Relaxed structures from a DFT study of Ta on Si's site in HfSiO4 (I41/amd)

They can include metastable forms and reference structures, such as a clean host or a free molecule. Learned potentials proposed many of the starting structures, and made any amorphous part.

A periodic cell (Hf16O64Si15Ta, charge -1), relaxed in DD-RSH-CAM with forces of up to 0.15 eV/Å left:
96
Lattice="6.5812 -6.5812 5.9708 6.5812 6.5812 5.9708 -6.5812 -6.5812 5.9708" pbc="T T T"
O -1.195 -1.654 2.628
O 1.211 -1.616 2.682
Si -0.016 -1.633 3.732
Hf 3.278 1.63 3.787
O 3.338 -0.454 4.146
O 3.306 -2.86 4.168
O 0.001 -2.861 4.791
O -0.118 -0.481 4.863
Hf -0.001 -4.936 5.224
Si 3.292 -1.645 5.225
O 4.454 -5.055 5.587
O -4.455 -4.82 5.589
O -2.075 -4.936 5.659
O 2.075 -4.938 5.658
O 4.51 1.643 5.659
O 2.108 1.681 5.757
O 2.077 -1.63 6.282
O 4.483 -1.6 6.304
Si 3.303 -4.953 6.718
Si -3.303 -4.921 6.718
Hf -0.019 -1.665 6.698
Hf 6.568 -1.66 6.661
Hf 6.596 4.949 6.662
O 6.913 -6.192 6.828
O 6.243 -3.68 6.826
Si 3.333 1.653 6.767
O 0.005 -6.134 7.127
O -0.004 -3.74 7.127
O 6.566 0.442 7.135
O 6.596 2.847 7.135
O -3.319 -6.147 7.769
O 3.283 -6.132 7.821
O -3.284 -3.742 7.821
O 3.319 -3.727 7.768
O 3.331 0.443 7.829
O 3.349 2.863 7.827
Hf -3.296 -8.222 8.21
Hf 3.313 -8.206 8.211
Si 0 -4.937 8.211
Ta 6.58 -4.935 8.213
Hf 3.297 -1.652 8.211
Si 6.581 1.645 8.209
O -1.202 -8.188 8.591
O 1.219 -8.167 8.593
O -1.218 -1.706 8.594
O 1.202 -1.686 8.591
O 7.778 -1.636 8.6
O 5.372 -1.677 8.652
O -1.203 -4.951 9.285
O 1.203 -4.923 9.284
O 5.384 1.65 9.293
O 7.778 1.639 9.293
O 7.838 -5.276 9.592
O 5.324 -4.595 9.594
Si 0.01 -8.185 9.652
Si -0.008 -1.689 9.653
Si 6.598 -1.66 9.702
Hf 9.852 1.625 9.72
Hf 3.31 1.663 9.722
Hf 3.303 -4.924 9.76
O 3.311 -9.404 10.103
O 3.302 -7.006 10.139
O 9.86 -2.867 10.139
O 3.243 -2.839 10.117
O 9.853 -0.471 10.103
O 3.277 -0.432 10.138
O 0.039 -9.409 10.662
O -0.037 -0.465 10.663
O -0.002 -7.008 10.761
O 0.003 -2.866 10.761
O 6.702 -2.811 10.834
O 6.58 -0.432 10.762
Hf 0 -11.518 11.106
Si 3.286 -8.223 11.195
Hf 0.001 -4.937 11.197
Si 9.877 -1.651 11.196
Si 3.29 -1.647 11.195
Hf 6.581 -4.937 11.289
O 2.072 -4.936 11.63
O 4.473 -4.975 11.729
O 2.069 -8.238 12.251
O 4.467 -8.248 12.288
O 2.099 -1.691 12.274
O 4.505 -1.663 12.252
O 8.697 -1.625 12.288
O 11.093 -1.636 12.252
Si 3.249 -4.946 12.739
Hf 6.6 -1.627 12.67
O 6.582 -6.155 13.135
O 6.582 -3.719 13.134
O 3.232 -6.156 13.798
O 3.25 -3.735 13.8
Hf 3.27 -8.248 14.179
Si 6.581 -4.937 14.182
O 5.363 -4.936 15.229
O 7.8 -4.938 15.229

A periodic cell (Hf16O64Si15Ta, atomic moments summing to 0.7 μB), relaxed in r2SCAN:
96
Lattice="6.5812 -6.5812 5.9708 6.5812 6.5812 5.9708 -6.5812 -6.5812 5.9708" pbc="T T T"
O 1.2 -1.602 2.625
O -1.225 -1.619 2.665
Si 0.004 -1.631 3.727
Hf 3.332 1.661 3.792
O 3.278 -2.839 4.133
O 3.289 -0.411 4.158
O 0.007 -2.859 4.796
O 0.067 -0.433 4.831
Hf 0 -4.932 5.224
Si 3.295 -1.637 5.223
O -4.499 -4.996 5.614
O -2.073 -4.938 5.649
O 2.072 -4.925 5.65
O 4.499 -4.866 5.614
O 2.09 1.629 5.742
O 4.527 1.651 5.658
O 2.093 -1.654 6.313
O 4.521 -1.641 6.287
Si -3.301 -4.934 6.718
Si 3.301 -4.928 6.718
Hf 0.012 -1.656 6.698
Hf 6.592 -1.601 6.655
Hf 6.57 4.899 6.654
Si 3.326 1.643 6.764
O 6.38 -6.238 6.883
O 6.782 -3.626 6.883
O -0.002 -6.142 7.115
O 0.002 -3.721 7.115
O 6.588 0.44 7.137
O 6.576 2.858 7.136
O 3.313 -6.157 7.781
O -3.33 -6.131 7.82
O -3.312 -3.706 7.781
O 3.331 -3.731 7.82
O 3.348 0.42 7.826
O 3.329 2.864 7.83
Hf -3.306 -8.206 8.209
Hf 3.291 -8.221 8.208
Si 0 -4.932 8.197
Ta 6.581 -4.932 8.208
Hf 3.307 -1.657 8.207
Si 6.582 1.65 8.22
O -1.23 -8.165 8.591
O 1.214 -8.182 8.585
O -1.213 -1.68 8.585
O 1.231 -1.699 8.591
O 5.381 -1.679 8.597
O 7.807 -1.663 8.636
O -1.209 -4.926 9.28
O 1.21 -4.937 9.28
O 5.371 1.648 9.302
O 7.792 1.652 9.302
O 5.277 -5.136 9.535
O 7.887 -4.727 9.533
Si -0.006 -8.187 9.653
Si 0.007 -1.676 9.653
Si 6.578 -1.651 9.698
Hf 3.306 1.638 9.718
Hf 9.857 1.661 9.719
Hf 3.251 -4.943 9.761
O 3.278 -9.447 10.129
O 3.251 -7.014 10.114
O 3.293 -2.871 10.13
O 9.913 -2.85 10.114
O 3.304 -0.443 10.104
O 9.886 -0.416 10.129
O -0.017 -9.423 10.673
O 0.02 -0.44 10.673
O 0.002 -6.987 10.759
O -0.001 -2.876 10.759
O 6.515 -2.849 10.803
O 6.576 -0.422 10.767
Hf -0.001 -11.512 11.092
Si 3.29 -8.222 11.194
Hf 0 -4.932 11.193
Si 3.287 -1.645 11.194
Si 9.873 -1.642 11.194
Hf 6.582 -4.931 11.295
O 2.056 -4.933 11.628
O 4.492 -4.911 11.714
O 2.083 -8.183 12.274
O 4.517 -8.209 12.257
O 8.647 -1.654 12.257
O 11.081 -1.68 12.274
O 2.061 -1.64 12.258
O 4.489 -1.628 12.284
Si 3.255 -4.925 12.735
Hf 6.571 -1.626 12.669
O 6.583 -6.161 13.123
O 6.581 -3.703 13.123
O 3.251 -6.145 13.802
O 3.232 -3.701 13.797
Hf 3.29 -8.223 14.179
Si 6.582 -4.932 14.178
O 5.353 -4.929 15.234
O 7.81 -4.934 15.235

A periodic cell (Hf16O64Si15Ta, charge -2, atomic moments summing to 0.8 μB), relaxed in r2SCAN with forces of up to 0.11 eV/Å left:
96
Lattice="6.5812 -6.5812 5.9708 6.5812 6.5812 5.9708 -6.5812 -6.5812 5.9708" pbc="T T T"
O -1.225 -1.59 2.683
O 1.225 -1.591 2.683
Si 0 -1.648 3.746
Hf 3.308 1.638 3.798
O 3.328 -2.856 4.163
O 3.33 -0.427 4.181
O 0 -2.89 4.802
O 0.001 -0.473 4.866
Hf -0.001 -5.035 5.207
Si 3.329 -1.649 5.25
O 4.48 -4.952 5.597
O -4.485 -4.942 5.603
O -2.071 -4.933 5.667
O 2.068 -4.935 5.67
O 2.09 1.65 5.741
O 4.519 1.669 5.662
O 2.093 -1.659 6.307
O 4.527 -1.627 6.342
O 6.558 -3.545 6.565
Si -3.311 -4.935 6.724
Si 3.311 -4.936 6.724
Hf 0 -1.692 6.704
Hf 6.582 5.069 6.718
Si 3.321 1.665 6.767
Hf 6.581 -1.569 6.931
O 6.58 -6.091 6.975
O -0.004 -6.147 7.099
O 0 -3.738 7.13
O 6.582 0.54 7.101
O 6.581 2.944 7.173
O -3.308 -6.143 7.809
O 3.311 -6.142 7.812
O -3.39 -3.718 7.807
O 3.396 -3.717 7.804
O 3.319 0.443 7.82
O 3.324 2.88 7.837
Hf -3.282 -8.207 8.218
Hf 3.284 -8.205 8.218
Si 0 -4.954 8.2
Hf 3.305 -1.615 8.224
Si 6.581 1.716 8.222
Ta 6.58 -4.437 8.258
O -1.229 -8.101 8.563
O 1.23 -8.089 8.557
O -1.218 -1.704 8.601
O 1.218 -1.702 8.601
O 5.276 -1.275 8.703
O 7.889 -1.275 8.706
O -1.214 -4.96 9.279
O 1.217 -4.959 9.277
O 5.367 1.655 9.309
O 7.793 1.654 9.31
O 5.277 -5.011 9.516
O 7.889 -5.011 9.509
Si 0.004 -8.226 9.632
Si 6.582 -1.849 9.59
Si 0 -1.718 9.676
Hf 3.289 1.64 9.724
Hf 9.871 1.639 9.724
Hf 3.275 -4.943 9.769
O 3.255 -9.436 10.13
O 3.294 -2.854 10.121
O 9.871 -2.856 10.123
O 3.221 -0.417 10.148
O 9.944 -0.42 10.145
O 3.249 -7.006 10.156
O 0.018 -9.662 10.257
O -0.002 -0.496 10.723
O 0 -7.082 10.795
O 0.001 -2.92 10.759
O 6.58 -0.534 10.796
O 6.585 -2.916 10.872
Hf -0.001 -11.552 11.079
Si 3.252 -8.232 11.221
Hf 0 -4.956 11.203
Si 3.271 -1.641 11.204
Si 9.894 -1.642 11.204
Hf 6.581 -4.992 11.295
O 2.063 -4.912 11.632
O 4.491 -4.925 11.715
O 2.053 -8.219 12.313
O 4.488 -8.241 12.277
O 2.067 -1.653 12.29
O 4.485 -1.656 12.275
O 8.68 -1.652 12.273
O 11.096 -1.654 12.291
Hf 6.582 -1.64 12.642
Si 3.26 -4.915 12.738
O 6.578 -6.193 13.106
O 6.586 -3.735 13.159
O 3.264 -6.14 13.789
O 3.251 -3.702 13.81
Hf 3.277 -8.197 14.195
Si 6.582 -4.977 14.192
O 5.325 -5.085 15.203
O 7.838 -5.096 15.203

A periodic cell (Hf16O64Si15Ta, charge -4, atomic moments summing to 0.7 μB), relaxed in r2SCAN with forces of up to 0.29 eV/Å left:
96
Lattice="6.5812 -6.5812 5.9708 6.5812 6.5812 5.9708 -6.5812 -6.5812 5.9708" pbc="T T T"
O 1.222 -1.638 2.634
O -1.207 -1.671 2.655
Si 0.018 -1.648 3.718
Hf 3.292 1.649 3.787
O 3.328 -2.843 4.129
O 3.317 -0.423 4.142
O 0.047 -2.865 4.79
O 0.06 -0.457 4.817
Hf -0.069 -4.961 5.176
Si 3.322 -1.638 5.218
O -1.968 -5.105 5.444
O -4.433 -4.967 5.455
O 2.11 -4.942 5.61
O 4.532 1.625 5.649
O 4.534 -4.87 5.664
O 2.1 1.626 5.711
O 2.107 -1.67 6.266
O 4.551 -1.589 6.264
Hf 6.642 -1.857 6.63
Si 3.286 -4.963 6.716
Hf 0.069 -1.679 6.695
Hf 6.583 4.928 6.659
Si 3.328 1.608 6.759
O 6.401 -6.256 6.951
Si -4.291 -4.778 7.071
O -0.012 -3.754 7.104
O 6.651 0.4 7.061
O 6.663 2.841 7.066
O 0.022 -6.194 7.162
O 3.304 -6.213 7.758
O -3.513 -6.096 7.841
O 3.194 -3.786 7.826
O -3.27 -3.685 7.814
O 3.329 0.378 7.796
O 3.36 2.853 7.787
Ta 6.588 -4.576 7.952
O 5.597 -2.886 8.052
Si 6.66 1.616 8.135
Hf 3.314 -8.283 8.212
Hf -3.299 -8.144 8.188
Si -0.016 -4.958 8.195
Hf 3.521 -1.704 8.246
O 1.264 -1.762 8.549
O 1.232 -8.277 8.588
O -1.222 -8.227 8.591
O -1.193 -1.693 8.588
O 7.779 -1.603 8.626
O 5.189 -0.891 9.094
O 7.862 1.62 9.231
O 5.45 1.767 9.175
O -1.23 -4.961 9.274
O 1.201 -4.966 9.279
O 5.29 -5.133 9.475
O 7.825 -4.814 9.499
Si 0.009 -8.249 9.649
Si 0.058 -1.735 9.626
Hf 3.327 -4.974 9.737
Si 6.524 -1.56 9.684
Hf 9.879 1.666 9.717
Hf 3.432 1.552 9.766
O 3.336 -9.466 10.103
O 3.268 -7.05 10.114
O 3.388 -2.884 10.145
O 9.896 -2.852 10.119
O 2.996 -0.478 10.108
O 9.926 -0.422 10.141
O 0.008 -9.479 10.712
O 0.035 -7.031 10.701
O 0.019 -2.93 10.725
O 0.04 -0.521 10.683
O 6.477 -2.811 10.761
O 6.853 -0.441 10.864
Hf 0.055 -11.606 11.074
Si 3.345 -8.267 11.188
Hf 0.021 -4.999 11.175
Hf 6.563 -4.946 11.169
Si 9.891 -1.651 11.198
Si 3.273 -1.63 11.184
O 2.092 -4.947 11.602
O 4.507 -4.943 11.7
O 2.143 -8.265 12.274
O 4.563 -8.215 12.251
O 2.079 -1.704 12.283
O 8.694 -1.713 12.285
O 11.11 -1.703 12.256
O 4.496 -1.542 12.256
Hf 6.604 -1.638 12.639
Si 3.275 -4.927 12.722
O 6.592 -6.183 13.09
O 6.567 -3.718 13.064
O 3.276 -6.154 13.782
O 3.267 -3.693 13.772
Si 6.603 -4.942 14.135
Hf 3.297 -8.241 14.187
O 5.356 -4.942 15.191
O 7.836 -4.914 15.165

A periodic cell (Hf16O64Si15Ta, charge -4, atomic moments summing to 0.7 μB), relaxed in r2SCAN with forces of up to 0.30 eV/Å left:
96
Lattice="6.5812 -6.5812 5.9708 6.5812 6.5812 5.9708 -6.5812 -6.5812 5.9708" pbc="T T T"
O -1.221 -1.638 2.634
O 1.207 -1.671 2.655
Si -0.018 -1.648 3.718
Hf 3.255 1.607 3.766
O 3.246 -2.885 4.132
O 3.313 -0.469 4.144
O -0.048 -2.865 4.79
O -0.06 -0.457 4.818
Hf 0.068 -4.961 5.175
Si 3.236 -1.686 5.217
O 1.968 -5.106 5.443
O 4.433 -4.967 5.455
O -2.11 -4.942 5.61
O 4.489 1.635 5.631
O -4.534 -4.87 5.664
O 2.074 1.638 5.729
O 4.439 -1.684 6.303
O 2.019 -1.634 6.28
Hf 6.521 -1.857 6.63
Si -3.287 -4.963 6.716
Hf -0.069 -1.679 6.696
Hf 6.58 4.928 6.659
Si 3.306 1.654 6.751
O 6.761 -6.256 6.951
Si 4.291 -4.779 7.071
O 0.013 -3.754 7.104
O 6.512 0.4 7.061
O 6.501 2.841 7.066
O -0.021 -6.194 7.162
O -3.304 -6.213 7.758
O 3.512 -6.096 7.841
O -3.195 -3.786 7.826
O 3.27 -3.685 7.814
O 3.304 0.427 7.811
O 3.313 2.889 7.801
Ta 6.574 -4.576 7.952
O 7.565 -2.886 8.052
Si 6.503 1.616 8.135
Hf -3.314 -8.284 8.212
Hf 3.299 -8.144 8.188
Si 0.016 -4.957 8.195
Hf 3.284 -1.66 8.216
O -1.264 -1.761 8.549
O -1.232 -8.277 8.588
O 1.222 -8.227 8.591
O 1.193 -1.693 8.588
O 5.383 -1.602 8.626
O 7.973 -0.891 9.093
O 5.301 1.62 9.231
O 7.713 1.766 9.175
O -1.201 -4.967 9.279
O 1.23 -4.961 9.274
O 7.872 -5.134 9.474
O 5.337 -4.814 9.499
Si -0.009 -8.249 9.649
Si -0.058 -1.735 9.626
Si 6.639 -1.56 9.684
Hf 3.284 1.666 9.717
Hf 3.29 -4.932 9.757
Hf 9.731 1.552 9.766
O 3.253 -9.424 10.1
O 3.265 -7.004 10.113
O 3.267 -2.852 10.119
O 9.774 -2.884 10.145
O 10.167 -0.478 10.108
O 3.237 -0.422 10.141
O -0.008 -9.479 10.712
O -0.035 -7.031 10.701
O -0.019 -2.93 10.725
O -0.04 -0.521 10.683
O 6.685 -2.811 10.761
O 6.309 -0.441 10.865
Hf -0.055 -11.606 11.074
Si 3.259 -8.219 11.189
Hf -0.021 -4.999 11.175
Hf 6.599 -4.946 11.169
Si 3.272 -1.651 11.199
Si 9.89 -1.63 11.184
O 2.049 -4.957 11.62
O 4.481 -4.955 11.682
O 4.475 -8.252 12.237
O 2.031 -8.171 12.235
O 2.053 -1.703 12.256
O 4.469 -1.713 12.285
O 11.083 -1.704 12.283
O 8.667 -1.542 12.256
Hf 6.559 -1.638 12.639
Si 3.253 -4.973 12.729
O 6.571 -6.183 13.09
O 6.596 -3.718 13.064
O 3.251 -6.203 13.767
O 3.22 -3.728 13.757
Si 6.559 -4.942 14.135
Hf 3.06 -8.286 14.217
O 5.327 -4.914 15.165
O 7.807 -4.942 15.191
